Simulation summary

* MgPb (P4/mmm), +2.4% biaxial strain in the (001) plane: SevenNet-0 (machine-learned potential) (remark: doubtful: it relaxed to a cell whose proportions differ from the given one's by over 8%; without LO-TO splitting) highest Γ-point phonon frequency 133 1/cm
* TiSn₂S₆, freestanding sheet: PBEsol formation energy per atom -0.68 eV/atom
* alpha-trisilicon tetranitride: PBE calculated bandgap energy 4.66 eV [lab value: optical gap 5.6 eV (powder, diffuse reflectance edge)]
* TaW₂ReSe₈ (Pmm2), +1.6% axial strain in the [001] direction: PBE density of states N(E) averaged over approximately EF ± 0.4 eV 0.366 states/eV per atom, maximum site-projected spin moment 0.000 Bohr magnetons